Simulation summary

crystal	space group	system	method	remark	electron affinity [eV]	experiment
scandium oxide (0001)	R-3c	thickness t = 9.4 Å	PBE	-	3.99	-
vacancy-ordered double perovskite cesium tin(IV) iodide (111)	-	thickness t = 6.7 Å	r2SCAN+D3(BJ)-ATM	-	5.06	-
titanium dioxide	-	slab cut parallel to the (001) plane, thickness ≈ 14 Å	LDA	-	4.37	-
Cd3Mg3S3Te2Se (10-10)	P31m	thickness t = 13.0 Å	RPBE	-	3.74	-
rock-salt RbCl	Fm-3m	(001) surface, 16.4 Å film	PBE	-	1.14	RbCl (Fm-3m): electron affinity = 0.5 eV (film, photoelectric yield with synchrotron radiation)
quartz (silica)	P3_221	(0001) surface plane, thickness t = 12.7 Å	r2SCAN0+D4	-	3.61	SiO2 (amorphous): electron affinity = 0.9 eV (300 K, approximate)
BiSbSeTe2	P2_1/m	nanosheet, 2 ML	r2SCAN+rVV10	-	4.44	-
anatase-type tin dioxide (110)	-	thickness t = 4.3 Å	HSE06@PBE	-	4.91	SnO2 (P42/mnm): electron affinity = 4.9 eV
P-gold(I) bromide	-	nanosheet, 1-layer-thick film	LDA	-	3.71	-
strontiofluorite (strontium fluoride)	-	(110) surface plane, thickness t = 12.2 Å	HSE06@PBE	-	0.79	-
BAl2P2As (100)	Imm2	thickness t = 3.7 Å	SCAN	-	3.84	-
ordered Sn0.25Si0.75 (11-20)	P3m1	slab thickness 10.0 Å, H-passivated	PBE	-	3.34	-
AgAsO2 (001)	C2	thickness t = 18.9 Å	PBE	-	2.79	-
disilicon dinitride oxide	-	slab cut parallel to the (110) plane, ≈14 Å thick, N → Sb substitution at the outermost N sites	r2SCAN	-	4.33	-
Bi3SbTe6	Cm	nanosheet, 1-layer-thick film	rVV10	-	4.43	-
aluminum arsenide	-	slab cut parallel to the (110) plane, thickness ≈ 10 Å	PBE	-	4.51	-
Sn2GeSeTe2	P3m1	(11-20) surface, 6.5 Å film	PBE	-	4.15	-
ordered Si0.5Ge0.5 (001)	Pmma	slab thickness 22.0 Å, H-passivated	PBE+rVV10L	-	3.88	-
InKTe2 (101)	I4/mcm	thickness t = 5.7 Å	rSCAN	-	2.64	-
InSc2N3 (10-10)	P-3m1	thickness t = 11.1 Å	SCAN	-	3.31	-
WSSe	R3m	nanosheet, 1-layer-thick film	HSEsol	doubtful	3.17	-
In2GaAs3	-	(11-20) film, about 11 Å thick ({110} on the underlying cubic axes)	PBE	-	4.21	-
Al3P2As (100)	Imm2	thickness t = 7.8 Å	HSE06	-	4.12	-
AlN	F-43m	(110) surface, 7.7 Å film	PBE+D3	-	3.16	AlN (wurtzite, P63mc): electron affinity = 1.9 eV (298 K)